DFT results

When MgZnHfSe4 [C2/m, No. 12] is calculated with GGA-PBE, the ΔH_f is -1.0 eV per atom. In the lab, PtMnSb (F-43m) shows an ordered moment of 4.02 μB (for Mn, the spin part alone, by x-ray magnetic circular dichroism). When half-Heusler PtMnSb is calculated with LDA, the near-Fermi-level density of states (DOS, window half-width ≈ 0.2 eV) is 0.246 states/eV per atom, the Fermi-surface average of v_F is 8.071 10⁵ m/s, the spin polarization near the Fermi level is 99.10 % and the maximum local spin moment is 3.608 Bohr magnetons.